Q: What does PBEsol give for CoSb2-type IrN2?
A: The volume per atom is 9 A^3/atom.

Q: What does MACE-MPA-0 (machine-learned potential) give for PbCd2Se3 (C2/c)?
A: The volume per atom is 26 A^3/atom.

Task: estimate the PET-MAD-S 1.6 (machine-learned potential) result for CuAg3In4Te8 (R3m).
Answer: volume per atom 33 A^3/atom

Q: What does HSE06+D3 give for Sb3AsSe6 (P21/m)?
A: The volume per atom is 28 A^3/atom.

Q: What does r2SCAN give for Sc4RuPd3 (P4/mmm)?
A: The volume per atom is 17 A^3/atom.

Q: What does SevenNet-l3i5 (machine-learned potential) give for CdZn4SeS3Te (C2)?
A: The volume per atom is 24 A^3/atom.

Q: What does SevenNet-l3i5 (machine-learned potential) give for NaCu3ZrTe2S2 (Cmm2)?
A: The volume per atom is 24 A^3/atom.

As measured, In (I4/mmm) has a volume of 26.14 Å³/atom (diffraction).
Task: estimate the PBEsol result for In (Im-3m).
Answer: volume per atom 26 A^3/atom

Task: estimate the r2SCAN+SOC result for LaAuZn2Ge (I4mm).
Answer: volume per atom 20 A^3/atom

Task: estimate the HSE06 result for V4Cr3Ru (Pmmm).
Answer: volume per atom 12 A^3/atom

Task: estimate the r2SCAN result for Cu2Ga4P2SeS3 (C2).
Answer: volume per atom 20 A^3/atom

Q: What does r2SCAN give for CdGa4Sb4S (R3m)?
A: The volume per atom is 28 A^3/atom.

Q: What does r2SCAN give for CaMg3Zn (P21/m)?
A: The volume per atom is 24 A^3/atom.

Q: What does WC give for LiCu2TaS4 (P-42m)?
A: The volume per atom is 23 A^3/atom.

Task: estimate the PBEsol result for GdGa3O6 (C2/m).
Answer: volume per atom 12 A^3/atom

Q: What does PBEsol give for Hf3P (Cmcm)?
A: The volume per atom is 19 A^3/atom.